Simulation summary

the monoclinic NbTi5C6(010) surface (#12) (9.2-Å-thick slab) was studied in PET-OMat-S (machine-learned potential), where its surface energy per unit area equals 3.3 J m-2. Within vdW-DF-C09, the (11-20) surface of LaPt2Ga (P63/mmc) (10.9 Å film) is found to have a work function Φ of 3.4 eV. The point defect Ge_{Tl} in rhombohedral Sr2TlSbO6 (#148) (substitution level 1/4) was studied in hybrid DFT (HSE06), where its substitutional energy equals -1.8 eV. the monoclinic In3Se2S2(010) surface (#12) (5.8-Å-thick slab) was studied in DFT (r2SCAN), where its density of states N(E) averaged over approximately E_F ± 0.2 eV equals 0.273 states/eV per atom. The (110) surface of Ti4TaRu3Al2 (P4mm) (6.4 Å film) was studied in DFT (PBEsol), where its density of states N(E) averaged over approximately E_F ± 0.2 eV equals 0.700 states/eV per atom. When ZnSiO3 (C2/c) is measured, the volume is 11.05 Å³/atom (diffraction). orthorhombic ZnSiO3 (#72) was studied in DFT (r2SCAN) (remark: doubtful: the cells may differ in a second way, such as a distortion that only some of them made, so their differences needn't come from the stated change), where its volume equals 14 Å^3/atom. Within DFT (r2SCAN), a (10-10) slab of SrPt2CuSi2 (roughly 11 angstroms thick, using the ordered phase's crystallographic axes) is found to have a work function Φ of 4.5 eV. Within hybrid DFT (HSE06), monoclinic Zn6Sb3AsO12 (#7) is found to have a calculated VBM–CBM gap of 4.5 eV. monoclinic Ge5Si7 (#6) was studied in DFT (r2SCAN), where its lattice parameter a equals 5.530 angstrom, its unit-cell edge length b equals 3.913 angstrom and its c equals 11.74 angstrom. Within DFT (PBEsol), the point defect Rh_{Ti} in columbite TiO2 (substitution level 1/8) is found to have a M_tot per cell of 1 μB and a maximum spin magnetic moment on a single atom of 0.473 μB. Within hybrid DFT (HSE06), RhPt2Zn (Cmmm) is found to have a density of states N(E) averaged over approximately E_F ± 0.4 eV of 0.564 states/eV per atom. the tetragonal WCo2Ni(100) surface (#119) (3.5-Å-thick slab) was studied in HSE12s, where its density of states N(E) averaged over approximately E_F ± 0.2 eV equals 0.331 states/eV per atom, its spin polarization P close to the Fermi level equals -2.87 % and its maximum spin magnetic moment on a single atom equals 2.039 μB. Zr substituting for Y in YAgS2 (P212121) (12.5% Zr) was studied in DFT (r2SCAN), where its lattice parameter a equals 4.028 angstrom, its unit-cell edge length b equals 6.621 angstrom, its c equals 13.12 angstrom, its ⟨d⟩ from the doped site to its 6 NNs equals 2.638 angstrom and its atomic volume change ΔΩ/Ω_0 equals -1.577 %. the tetragonal LaZr2Ga2(100) surface (#139) (8.5-Å-thick slab) was studied in hybrid DFT (HSE06), where its density of states N(E) averaged over approximately E_F ± 0.2 eV equals 1.113 states/eV per atom. Within DFT (LDA), the (100) surface of PtPd2Ag6 (C2/m) (16.9 Å film) is found to have a work function Φ of 4.6 eV. Within HSE12s, the neutral point defect V_{Au} in tetragonal AuCu3 (#139) (32-atom supercell) is found to have a density of states N(E) averaged over approximately E_F ± 0.4 eV of 0.234 states/eV per atom. Within DFT (PBEsol), the point defect Cu_{Mg} (next to 1 Mg, 3 Ru and 12 Zn) in trigonal Mg3RuZn8 (#156) (substitution level 1/9) is found to have a substitutional energy of 1.0 eV. The (100) surface of NbSn2 (I4/mmm) (3.6 Å film) was studied in hybrid DFT (HSE06), where its work function Φ equals 4.3 eV. Within BEEF-vdW, the (110) surface of Zr3AlN (Cmcm) (9.6 Å film) (remark: doubtful: it includes the strain energy of another functional's geometry) is found to have a surface energy per unit area of 2.1 J m-2. The neutral point defect Zr_{i} in hexagonal HfZrSnN (#187) (32-atom supercell) was studied in HISS, where its density of states N(E) averaged over approximately E_F ± 0.4 eV equals 0.337 states/eV per atom. Within DFT (r2SCAN), the (010) surface of Tl2PdClBr3 (Amm2) (20.2 Å film) is found to have a CBM depth below vacuum of 4.2 eV. The point defect Pt_{In} in hexagonal Ni3In (#194) (substitution level 1/6) was studied in hybrid DFT (HSE06), where its density of states N(E) averaged over approximately E_F ± 0.4 eV equals 0.293 states/eV per atom, its spin polarization P close to the Fermi level equals -16.53 % and its maximum spin magnetic moment on a single atom equals 0.896 μB. The point defect Te_{Sn} in kesterite-type Cu2ZnSnSe4 (substitution level 1/4) was studied in DFT (PBEsol), where its calculated highest occupied to lowest unoccupied eigenvalue gap equals 0.000 eV. Within DFT (r2SCAN), Cl substituting for S in LaYPS (R3m) (1 in 7) is found to have a lattice parameter a of 4.085 angstrom, a c of 20.26 angstrom, a ⟨d⟩ from the doped site to its 6 NNs of 3.030 angstrom and an atomic volume change ΔΩ/Ω_0 of 0.279 %.